DFT results

Ti3Mo3Co7 (R3m) (-0.75% biaxial strain in the (11-20) plane) was studied in MACE-MPA-0 (machine-learned potential), where its volume per atom equals 12.8 Å3/atom. MgSn3Cd2O6 (P4mm) (at 1.5 GPa) was studied in r2SCAN meta-GGA, where its directional harmonic mean hole mass ⟨1/m<sub>h</sub>*⟩⁻¹ equals 0.759 m_0. Within rSCAN, GaP (R-3m, #166) is found to have a bulk modulus of 84 GPa. Experimentally, GaP (zincblende, F-43m) has a bulk modulus of 88.7 GPa. Within DFT (PBEsol), α-cristobalite-like CO2 (P41212) is found to have an elastic stiffness c33 of 217.1 GPa, an elastic stiffness c44 of 195.4 GPa, a ν<sub>H</sub> of 0.121, a v<sub>L</sub> (polycrystal) of 9.962 km s⁻¹, a polycrystalline transverse sound velocity of 6.543 km s⁻¹ and a Debye characteristic temperature from elastic data of 1089 K. Experiment gives CO2 (Pa-3) a Poisson's ratio of 0.26 (80 K), a longitudinal speed of sound of 2.9 km/s (80 K, sound velocity measurement by Yamashita and Kato) and a transverse speed of sound of 1.65 km/s (80 K, sound velocity measurement by Yamashita and Kato). Experiment gives CO2 (solid, Pa-3) a Debye temperature of 140 K (calorimetric, from low-temperature heat capacity). Within DFT (PBEsol), GeInSbSe4 (I-4m2) (on the lattice of GeBiSbSe4) (remark: doubtful) is found to have an electronic density of states near the Fermi level (within about 0.2 eV) of 0.158 states/eV per atom. A sheet of Sn<sub>2</sub>S<sub>3</sub>Se (uniaxially strained by +1.5% along a shortest lattice vector) was studied in r2SCAN meta-GGA, where its E<sub>strain</sub> equals 1.844 meV/atom and its 2D uniaxial stress σ (positive in tension) equals 1.012 N/m. HfTiNbN3 (I4mm) (-0.5% uniaxial strain along [110]) was studied in SevenNet-l3i5 (machine-learned potential), where its volume per atom equals 10.9 Å3/atom. Within SevenNet-l3i5 (machine-learned potential), β-LaSc3B4O12 (R32) is found to have a ΔH<sub>f</sub> of -3.06 eV per atom.